At the DFT (PBEsol) level, YNiSb (F-43m) shows a volume per atom of 20.6 Å^3/atom. Experiment gives YNiSb (F-43m) a volume of 20.96 Å³/atom (diffraction).

At the r2SCAN meta-GGA level, rhombohedral Sc<sub>4</sub>AgNi<sub>2</sub>Mg (R-3m) shows a single-crystal elastic constant C33 of 117.1 GPa, a single-crystal elastic constant C44 of 23.80 GPa, a VRH Poisson's ratio of 0.366, an isotropic aggregate V<sub>P</sub> of 4.987 km/s, a v<sub>t</sub> (polycrystal) of 2.294 km/s and a Debye temperature from elastic constants of 292.2 K.

At the r2SCAN meta-GGA level, rhombohedral LaLuAl<sub>2</sub>O<sub>6</sub> (R32) shows a lattice parameter a of 5.303 Å, a cell parameter along the c axis of 12.86 Å, a crystallographic density D<sub>x</sub> of 7.378 g/cc and an avg. NN distance r<sub>NN</sub> of 1.980 Å.

At the DFT (PBEsol) level, orthorhombic Nb<sub>2</sub>CoIr (Pmn2<sub>1</sub>) (under biaxial strain of -1.5% in the (010) plane) shows a calculated electronic band gap of 0.00 eV.

According to DFT (PBEsol), monoclinic Sr<sub>2</sub>YBiO<sub>2</sub>Te<sub>3</sub> (Cm) has a volume per atom of 27.0 Å^3/atom.

According to rev-vdW-DF2, hexagonal WTiS<sub>2</sub>Se<sub>2</sub> (P-6m2) (under biaxial strain of +2.4% in the (0001) plane) (remark: doubtful: the average over energy may be far from the value at the Fermi level itself, and can even change the other way) has a mean density of states in a window of roughly ±0.2 eV centred on E<sub>F</sub> of 0.535 states/eV per atom.

At the DFT (PBEsol) level, tetragonal MoCo<sub>2</sub>Cu (I4/mmm) shows a bulk modulus K of 263 GPa.

At the PET-OMat-S (machine-learned potential) level, monoclinic CuInSe<sub>2</sub> (copper indium diselenide) (C2/m) shows a heat of formation of -0.27 eV per atom. As measured, CuInSe2 (I-42d) has a formation enthalpy of -200 kJ/mol.

According to r2SCAN meta-GGA, monoclinic Au<sub>2</sub>Co<sub>2</sub>TeO<sub>6</sub> (C2/m) (under biaxial strain of +1.5% in the (010) plane) has a largest local spin magnetic moment μ<sub>spin</sub> of 2.670 μB and an avg. in-plane stress (+ = tension) of 3.328 GPa.

According to DFT (PBEsol), rhombohedral YInS<sub>2</sub> (R-3m) has a volume per atom of 24.5 Å^3/atom.

According to r2SCAN meta-GGA, UAgAl (P63/mmc) has a heat of formation of -0.11 eV per atom.

At the DFT (PBEsol) level, monoclinic Nb<sub>10</sub>Mo (C2/m) (P = 2 GPa) shows a volume per atom of 17.1 Å^3/atom.